First-principles data

InGa2P2As [#156] was studied in DFT (PBE), where its volume equals 24 Å³ per atom. Zn2STe [P-4m2] (-1.5% biaxial strain in the (001) plane) was studied in MACE-MPA-0 (machine-learned potential), where its volume equals 24 Å³ per atom. AlB2-type YB2 [P6/mmm] (+1.5% biaxial strain in the (10-10) plane) was studied in DFT (PBEsol), where its volume equals 12 Å³ per atom. Measurements on unstrained YB2 (P6/mmm) find a volume of 12.12 Å³/atom (diffraction). Within DFT-LDA, WMoC [#119] is found to have a volume of 12 Å³ per atom. TiGa [Pm-3m] was studied in DFT (PBEsol), where its volume equals 15 Å³ per atom. Within Stillinger-Weber (force field), ordered Hg0.5Zn0.5Te [#156] is found to have a volume of 31 Å³ per atom. MgZn2O3 [I-4m2] was studied in WC, where its volume equals 12 Å³ per atom. BeTe [F-43m] (+1.2% biaxial strain in the (110) plane) was studied in GFN1-xTB (tight binding), where its volume equals 22 Å³ per atom. TiVC [R3m] was studied in DFT (r2SCAN), where its volume equals 12 Å³ per atom. Within PET-OMat-S (machine-learned potential), LuNi2Ge2 [#139] is found to have a volume of 16 Å³ per atom. Within DFT-LDA, ordered PbTe0.5Se0.5 [#123] is found to have a volume of 30 Å³ per atom. Within PET-OMAD-S (machine-learned potential), ZnSiN2 [#156] (+2% (10-10) biaxial strain) is found to have a volume of 11 Å³ per atom. Within PET-OMat-S+D3(BJ) (machine-learned potential), ZnAl2Se4 [#227] is found to have a volume of 21 Å³ per atom. When ZnAl2Se4 (I-4) is measured, the volume is 23.58 Å³/atom (diffraction). Within DFT (PBEsol), BaCu2Se2 [#139] (-1.5% (001) biaxial strain) is found to have a volume of 20 Å³ per atom. As measured, unstrained BaCu2Se2 (I4/mmm) has a volume of 21.52 Å³/atom (diffraction). HgS [#36] was studied in DFT (PBE), where its volume equals 27 Å³ per atom. In experiments on HgS (F-43m), the volume is 25.05 Å³/atom (diffraction). rock salt KCl was studied in DFT (PBEsol), where its volume equals 30 Å³ per atom. Experiment gives it a volume of 31.08 Å³/atom (298 K, diffraction). Within DFT (r2SCAN), MoAl2 [#191] is found to have a volume of 15 Å³ per atom. B4PN3 [#215] was studied in DFT (PBEsol), where its volume equals 7 Å³ per atom. ordered Ga0.5Al0.5Sb [#115] was studied in PBEsol+D3(BJ), where its volume equals 28 Å³ per atom. 4H-ZnS [#186] was studied in Stillinger-Weber (force field), where its volume equals 20 Å³ per atom. Experimentally, ZnS (P63mc) has a volume of 19.81 Å³/atom (4-layer polytype, diffraction). AuGaPAs [P3m1] was studied in SevenNet-0 (machine-learned potential) (remark: doubtful: it relaxed to a cell whose proportions differ from the given one's by over 8%), where its volume equals 23 Å³ per atom. B11 TiAu [P4/nmm] was studied in DFT (PBEsol), where its volume equals 16 Å³ per atom. Experimentally, TiAu (Pm-3m) has a volume of 17.23 Å³/atom (diffraction). Within DFT (PBEsol), MgBe2N2 [P-3m1] (-0.5% uniaxial strain along [0001]) is found to have a volume of 8 Å³ per atom. In the lab, unstrained MgBe2N2 (P-3m1) shows a volume of 7.70 Å³/atom (diffraction). Within EAM (force field), Pb [#225] is found to have a volume of 30 Å³ per atom. In the lab, it shows a volume of 30.33 Å³/atom (diffraction).